Cu2Ga2SeS3 (C2, No. 5); r²SCAN; lattice thermal conductivity along a at 300 K by the Boltzmann equation in r2SCAN: 9.43 W/(m K); lattice thermal conductivity along b at 300 K by the Boltzmann equation in r2SCAN: 8.33 W/(m K); lattice thermal conductivity along c at 300 K by the Boltzmann equation in r2SCAN: 9.34 W/(m K); free path beyond which half of the heat is carried at 300 K by the Boltzmann equation in r2SCAN: 178.3 nm; mean lattice thermal conductivity with one isotope of each element at 300 K by the Boltzmann equation in r2SCAN: 9.19 W/(m K); share of the heat-carrying phonons' scattering that is by four-phonon collisions at 300 K by the Boltzmann equation in r2SCAN: 11.5 %
powellite (calcium molybdenum oxide); r²SCAN; lattice thermal conductivity along a at 300 K by the Boltzmann equation in r2SCAN: 3.58 W/(m K); lattice thermal conductivity along b at 300 K by the Boltzmann equation in r2SCAN: 3.58 W/(m K); lattice thermal conductivity along c at 300 K by the Boltzmann equation in r2SCAN: 3.29 W/(m K); free path beyond which half of the heat is carried at 300 K by the Boltzmann equation in r2SCAN: 12.4 nm; mean lattice thermal conductivity with one isotope of each element at 300 K by the Boltzmann equation in r2SCAN: 3.52 W/(m K); share of the heat-carrying phonons' scattering that is by four-phonon collisions at 300 K by the Boltzmann equation in r2SCAN: 5.9 %; vs measured: thermal conductivity 3.95 W/(m K) (in the basal plane, 295 K, quoted from Flournoy and Brixner 1965), thermal conductivity 3.8 W/(m K) (tetragonal, along c, 300 K)
ZnGeAsP (I2_12_12_1, No. 24); r²SCAN; lattice thermal conductivity along a at 300 K by the Boltzmann equation in r2SCAN: 22.22 W/(m K); lattice thermal conductivity along b at 300 K by the Boltzmann equation in r2SCAN: 23.24 W/(m K); lattice thermal conductivity along c at 300 K by the Boltzmann equation in r2SCAN: 22.04 W/(m K); free path beyond which half of the heat is carried at 300 K by the Boltzmann equation in r2SCAN: 288.7 nm; mean lattice thermal conductivity with one isotope of each element at 300 K by the Boltzmann equation in r2SCAN: 23.43 W/(m K); share of the heat-carrying phonons' scattering that is by four-phonon collisions at 300 K by the Boltzmann equation in r2SCAN: 7.7 %
chalcopyrite zinc silicon diarsenide (I-42d, No. 122); r2SCAN+rVV10; lattice thermal conductivity along a at 300 K by the Boltzmann equation in r2SCAN: 23.69 W/(m K); lattice thermal conductivity along b at 300 K by the Boltzmann equation in r2SCAN: 23.69 W/(m K); lattice thermal conductivity along c at 300 K by the Boltzmann equation in r2SCAN: 21.16 W/(m K); free path beyond which half of the heat is carried at 300 K by the Boltzmann equation in r2SCAN: 267.6 nm; mean lattice thermal conductivity with one isotope of each element at 300 K by the Boltzmann equation in r2SCAN: 23.79 W/(m K); share of the heat-carrying phonons' scattering that is by four-phonon collisions at 300 K by the Boltzmann equation in r2SCAN: 10.1 %; vs measured: thermal conductivity 0.14 W/(cm K) (300 K)
Li8TiS6 (P6_3cm, No. 185); r²SCAN; lattice thermal conductivity along a at 300 K by the Boltzmann equation in r2SCAN: 3.89 W/(m K); lattice thermal conductivity along b at 300 K by the Boltzmann equation in r2SCAN: 3.89 W/(m K); lattice thermal conductivity along c at 300 K by the Boltzmann equation in r2SCAN: 3.33 W/(m K); free path beyond which half of the heat is carried at 300 K by the Boltzmann equation in r2SCAN: 46.4 nm; mean lattice thermal conductivity with one isotope of each element at 300 K by the Boltzmann equation in r2SCAN: 3.78 W/(m K); share of the heat-carrying phonons' scattering that is by four-phonon collisions at 300 K by the Boltzmann equation in r2SCAN: 6.9 %
Ra8In8O19 (Cm, No. 8); r²SCAN; lattice thermal conductivity along a at 300 K by the Boltzmann equation in r2SCAN: 1.55 W/(m K); lattice thermal conductivity along b at 300 K by the Boltzmann equation in r2SCAN: 1.19 W/(m K); lattice thermal conductivity along c at 300 K by the Boltzmann equation in r2SCAN: 1.76 W/(m K); free path beyond which half of the heat is carried at 300 K by the Boltzmann equation in r2SCAN: 29.6 nm; mean lattice thermal conductivity with one isotope of each element at 300 K by the Boltzmann equation in r2SCAN: 1.50 W/(m K); share of the heat-carrying phonons' scattering that is by four-phonon collisions at 300 K by the Boltzmann equation in r2SCAN: 10.4 %
MgTeO4 (P2/c, No. 13); r²SCAN; lattice thermal conductivity along a at 300 K by the Boltzmann equation in r2SCAN: 11.56 W/(m K); lattice thermal conductivity along b at 300 K by the Boltzmann equation in r2SCAN: 10.30 W/(m K); lattice thermal conductivity along c at 300 K by the Boltzmann equation in r2SCAN: 15.69 W/(m K); free path beyond which half of the heat is carried at 300 K by the Boltzmann equation in r2SCAN: 58.6 nm; mean lattice thermal conductivity with one isotope of each element at 300 K by the Boltzmann equation in r2SCAN: 12.90 W/(m K); share of the heat-carrying phonons' scattering that is by four-phonon collisions at 300 K by the Boltzmann equation in r2SCAN: 2.9 %
Zn2Sn2Sb3P (C2, No. 5); r²SCAN; lattice thermal conductivity along a at 300 K by the Boltzmann equation in r2SCAN: 9.98 W/(m K); lattice thermal conductivity along b at 300 K by the Boltzmann equation in r2SCAN: 10.76 W/(m K); lattice thermal conductivity along c at 300 K by the Boltzmann equation in r2SCAN: 10.40 W/(m K); free path beyond which half of the heat is carried at 300 K by the Boltzmann equation in r2SCAN: 176.0 nm; mean lattice thermal conductivity with one isotope of each element at 300 K by the Boltzmann equation in r2SCAN: 10.71 W/(m K); share of the heat-carrying phonons' scattering that is by four-phonon collisions at 300 K by the Boltzmann equation in r2SCAN: 11.7 %
MgCd2S3 (Cmc2_1, No. 36); r2SCAN+rVV10; lattice thermal conductivity along a at 300 K by the Boltzmann equation in r2SCAN: 5.64 W/(m K); lattice thermal conductivity along b at 300 K by the Boltzmann equation in r2SCAN: 6.14 W/(m K); lattice thermal conductivity along c at 300 K by the Boltzmann equation in r2SCAN: 6.94 W/(m K); free path beyond which half of the heat is carried at 300 K by the Boltzmann equation in r2SCAN: 148.7 nm; mean lattice thermal conductivity with one isotope of each element at 300 K by the Boltzmann equation in r2SCAN: 6.38 W/(m K); share of the heat-carrying phonons' scattering that is by four-phonon collisions at 300 K by the Boltzmann equation in r2SCAN: 20.2 %
Ga2SnTe (I-42d, No. 122); r2SCAN+rVV10; lattice thermal conductivity along a at 300 K by the Boltzmann equation in r2SCAN: 9.76 W/(m K); lattice thermal conductivity along b at 300 K by the Boltzmann equation in r2SCAN: 9.76 W/(m K); lattice thermal conductivity along c at 300 K by the Boltzmann equation in r2SCAN: 8.48 W/(m K); free path beyond which half of the heat is carried at 300 K by the Boltzmann equation in r2SCAN: 150.8 nm; mean lattice thermal conductivity with one isotope of each element at 300 K by the Boltzmann equation in r2SCAN: 9.50 W/(m K); share of the heat-carrying phonons' scattering that is by four-phonon collisions at 300 K by the Boltzmann equation in r2SCAN: 13.1 %
InAsSe (Pnma); r2SCAN+rVV10; lattice thermal conductivity along a at 300 K by the Boltzmann equation in r2SCAN: 4.21 W/(m K); lattice thermal conductivity along b at 300 K by the Boltzmann equation in r2SCAN: 10.88 W/(m K); lattice thermal conductivity along c at 300 K by the Boltzmann equation in r2SCAN: 0.95 W/(m K); free path beyond which half of the heat is carried at 300 K by the Boltzmann equation in r2SCAN: 49.0 nm; mean lattice thermal conductivity with one isotope of each element at 300 K by the Boltzmann equation in r2SCAN: 5.38 W/(m K); share of the heat-carrying phonons' scattering that is by four-phonon collisions at 300 K by the Boltzmann equation in r2SCAN: 9.6 %
CaTm2Te4 (P2/m, No. 10); r²SCAN; lattice thermal conductivity along a at 300 K by the Boltzmann equation in r2SCAN: 2.94 W/(m K); lattice thermal conductivity along b at 300 K by the Boltzmann equation in r2SCAN: 3.66 W/(m K); lattice thermal conductivity along c at 300 K by the Boltzmann equation in r2SCAN: 2.02 W/(m K); free path beyond which half of the heat is carried at 300 K by the Boltzmann equation in r2SCAN: 26.0 nm; mean lattice thermal conductivity with one isotope of each element at 300 K by the Boltzmann equation in r2SCAN: 2.81 W/(m K); share of the heat-carrying phonons' scattering that is by four-phonon collisions at 300 K by the Boltzmann equation in r2SCAN: 7.8 %
scandium dioxide (C2/m, No. 12); r²SCAN; lattice thermal conductivity along a at 300 K by the Boltzmann equation in r2SCAN: 26.32 W/(m K); lattice thermal conductivity along b at 300 K by the Boltzmann equation in r2SCAN: 24.51 W/(m K); lattice thermal conductivity along c at 300 K by the Boltzmann equation in r2SCAN: 22.38 W/(m K); free path beyond which half of the heat is carried at 300 K by the Boltzmann equation in r2SCAN: 27.0 nm; mean lattice thermal conductivity with one isotope of each element at 300 K by the Boltzmann equation in r2SCAN: 24.42 W/(m K); share of the heat-carrying phonons' scattering that is by four-phonon collisions at 300 K by the Boltzmann equation in r2SCAN: 3.8 %
AlSiTe (R-3m, No. 166); r2SCAN+rVV10; lattice thermal conductivity along a at 300 K by the Boltzmann equation in r2SCAN: 31.46 W/(m K); lattice thermal conductivity along b at 300 K by the Boltzmann equation in r2SCAN: 31.46 W/(m K); lattice thermal conductivity along c at 300 K by the Boltzmann equation in r2SCAN: 2.20 W/(m K); free path beyond which half of the heat is carried at 300 K by the Boltzmann equation in r2SCAN: 98.4 nm; mean lattice thermal conductivity with one isotope of each element at 300 K by the Boltzmann equation in r2SCAN: 24.31 W/(m K); share of the heat-carrying phonons' scattering that is by four-phonon collisions at 300 K by the Boltzmann equation in r2SCAN: 8.3 %
Zn2GeSiP4 (I-4, No. 82); r²SCAN; lattice thermal conductivity along a at 300 K by the Boltzmann equation in r2SCAN: 31.36 W/(m K); lattice thermal conductivity along b at 300 K by the Boltzmann equation in r2SCAN: 31.36 W/(m K); lattice thermal conductivity along c at 300 K by the Boltzmann equation in r2SCAN: 29.34 W/(m K); free path beyond which half of the heat is carried at 300 K by the Boltzmann equation in r2SCAN: 641.2 nm; mean lattice thermal conductivity with one isotope of each element at 300 K by the Boltzmann equation in r2SCAN: 31.93 W/(m K); share of the heat-carrying phonons' scattering that is by four-phonon collisions at 300 K by the Boltzmann equation in r2SCAN: 6.0 %
In2Ti2O7 (C2/m, No. 12); r²SCAN; lattice thermal conductivity along a at 300 K by the Boltzmann equation in r2SCAN: 6.47 W/(m K); lattice thermal conductivity along b at 300 K by the Boltzmann equation in r2SCAN: 5.81 W/(m K); lattice thermal conductivity along c at 300 K by the Boltzmann equation in r2SCAN: 6.14 W/(m K); free path beyond which half of the heat is carried at 300 K by the Boltzmann equation in r2SCAN: 45.7 nm; mean lattice thermal conductivity with one isotope of each element at 300 K by the Boltzmann equation in r2SCAN: 6.14 W/(m K); share of the heat-carrying phonons' scattering that is by four-phonon collisions at 300 K by the Boltzmann equation in r2SCAN: 11.8 %